At the DFT (r2SCAN) level, Mn$_2$CrSiS$_6$ (space group R3) shows an atomic volume of 18 Å³/atom.

According to r2SCAN+rVV10, Cu$_2$MoSe$_4$ (space group C2) has an atomic volume of 23 Å³/atom.

At the DFT (LDA) level, PdZn (space group Pmmn) shows an atomic volume of 14 Å³/atom. Experiment gives PdZn (P4/mmm) a volume of 14.06 Å³/atom (diffraction).

According to hybrid DFT (HSE06), YRu$_3$AlAs (space group P-6m2) has an atomic volume of 17 Å³/atom.